Ir2RhV (space group P4/mmm, tetragonal), -2% biaxial strain in the (110) plane / r²SCAN / N(E) within ~0.2 eV of EF 0.466 states/eV per atom / Fermi velocity averaged over the Fermi surface 5.442 10⁵ m/s / energy relative to the unstrained structure 25.52 meV/atom / average of the two in-plane principal stresses (tension taken as positive) -15.46 GPa
Ba2InSr (space group P4mm, tetragonal) / PBEsol+D3(BJ)+SOC / N(E) within ~0.2 eV of EF 1.215 states/eV per atom / Fermi velocity averaged over the Fermi surface 2.579 10⁵ m/s
AuCoIn3 (space group P3m1, trigonal), at 6 GPa / HSE06 / N(E) within ~0.2 eV of EF 0.247 states/eV per atom
SrLaIr (space group Cmcm), on the lattice of SrLaCo / r²SCAN / N(E) within ~0.2 eV of EF 0.726 states/eV per atom
AuCdNiSr (space group R3m, rhombohedral), +4.5% biaxial strain in the (11-20) plane, other dimensions held / r²SCAN / N(E) within ~0.2 eV of EF 0.473 states/eV per atom / Fermi velocity averaged over the Fermi surface 5.441 10⁵ m/s / energy relative to the unstrained structure 29.11 meV/atom / average of the two in-plane principal stresses (tension taken as positive) 4.041 GPa
MgPb2S5Sn2 (space group R3m, rhombohedral) / optB86b-vdW / N(E) within ~0.2 eV of EF 0.020 states/eV per atom
CuMgSc2 (space group P4/mmm, tetragonal) / SCAN+rVV10 / N(E) within ~0.2 eV of EF 0.620 states/eV per atom / Fermi velocity averaged over the Fermi surface 3.801 10⁵ m/s
Nb3Ru (space group Pm-3n, cubic) / r²SCAN / N(E) within ~0.2 eV of EF 0.667 states/eV per atom / energy per atom referenced to the P4/mmm structure 3.78 meV/atom
LaAuPdIn (space group R3m) / HSE06 / N(E) within ~0.2 eV of EF 0.537 states/eV per atom / Fermi velocity averaged over the Fermi surface 6.426 10⁵ m/s
La3Cd2 (space group I4/mmm) / HSEsol / N(E) within ~0.2 eV of EF 0.957 states/eV per atom
CdMg3Zn (space group Imm2, orthorhombic) / HSE06 / N(E) within ~0.2 eV of EF 0.266 states/eV per atom
Ba2OP2Sc2 (space group I4/mmm, tetragonal) / LDA / N(E) within ~0.2 eV of EF 0.683 states/eV per atom
Ge2SiSn (space group Pm, monoclinic), +2% uniaxial strain along [010] / OFR2 / N(E) within ~0.2 eV of EF 0.031 states/eV per atom / energy relative to the unstrained structure 1.739 meV/atom / uniaxial tensile stress (negative in compression) 1.988 GPa
Au2PdZn2 (space group R-3m, rhombohedral), -1% biaxial strain in the (0001) plane / PBEsol / N(E) within ~0.2 eV of EF 0.210 states/eV per atom / energy relative to the unstrained structure 2.438 meV/atom / average of the two in-plane principal stresses (tension taken as positive) -2.618 GPa
MoP (space group P-6m2), +4.5% shear strain between [0001] and [11-20] / r²SCAN / N(E) within ~0.2 eV of EF 0.374 states/eV per atom / Fermi velocity averaged over the Fermi surface 6.341 10⁵ m/s / free-carrier plasma energy averaged over all directions 5.479 eV / directionally averaged resistivity–mean free path product 11.53 10⁻¹⁶ Ω m² / energy relative to the unstrained structure 15.68 meV/atom / shear stress τ 7.765 GPa
TaVB4 (space group P6/mmm) / AM05 / N(E) within ~0.2 eV of EF 0.395 states/eV per atom
AuBiOSe (space group Cmme, orthorhombic) / rMS-RPBEl / N(E) within ~0.2 eV of EF 0.029 states/eV per atom
CuSc2Si2 (space group P4/mbm, tetragonal), on the lattice of Sc2AgSi2 / PBEsol / N(E) within ~0.2 eV of EF 0.523 states/eV per atom
HfMoPt4 (space group Pmmm, orthorhombic) / PBEsol / N(E) within ~0.2 eV of EF 0.565 states/eV per atom
AlNb2V3 (space group R-3m, rhombohedral) / HSE06 / N(E) within ~0.2 eV of EF 0.778 states/eV per atom
AsCu2 (space group Fm-3m, cubic), on the lattice of Rh2As / SCAN / N(E) within ~0.2 eV of EF 0.379 states/eV per atom / Fermi velocity averaged over the Fermi surface 8.263 10⁵ m/s
CaGaP (space group P4/nmm, tetragonal) / r2SCAN+rVV10 / N(E) within ~0.2 eV of EF 0.204 states/eV per atom
CrMoV2 (space group Fm-3m, cubic), +1.5% uniaxial strain along [110] / r²SCAN / N(E) within ~0.2 eV of EF 0.831 states/eV per atom / Fermi velocity averaged over the Fermi surface 5.122 10⁵ m/s
ThCr2Si2-type LaCo2P2 (space group I4/mmm), at 6 GPa / WC / N(E) within ~0.2 eV of EF 0.643 states/eV per atom / spin polarisation in the vicinity of the Fermi level 31.99 % / highest spin moment of any atom 0.520 μB [experimental value: LaCo2P2 (tetragonal ThCr2Si2-type, I4/mmm) at ambient pressure: ordered moment = 0.44 μB (for Co, neutron powder diffraction)]
In2Sn (space group P6_3/mmc, hexagonal) / r2SCAN+SOC / N(E) within ~0.2 eV of EF 0.435 states/eV per atom
AgPtW (space group P4/nmm, tetragonal) / vdW-DF3-opt1 / N(E) within ~0.2 eV of EF 0.416 states/eV per atom
InMg2Ru (space group P6_3/mmc, hexagonal) / vdW-DF2 / N(E) within ~0.2 eV of EF 0.567 states/eV per atom
In3Ni2Zr (space group P6/mmm, hexagonal) / LDA / N(E) within ~0.2 eV of EF 0.506 states/eV per atom
Au2Ga2LaZn (space group P-3m1, trigonal) / HSE06 / N(E) within ~0.2 eV of EF 0.392 states/eV per atom
CoCu (space group Amm2) / PBEsol (remark: doubtful) / N(E) within ~0.2 eV of EF 0.963 states/eV per atom / highest spin moment of any atom 1.593 μB
BaPPt (space group P-6m2, hexagonal) / r2SCAN+SOC / N(E) within ~0.2 eV of EF 0.607 states/eV per atom / Fermi velocity averaged over the Fermi surface 4.530 10⁵ m/s
Ag5ScSi (space group P4/mmm, tetragonal) / rev-vdW-DF2 / N(E) within ~0.2 eV of EF 0.512 states/eV per atom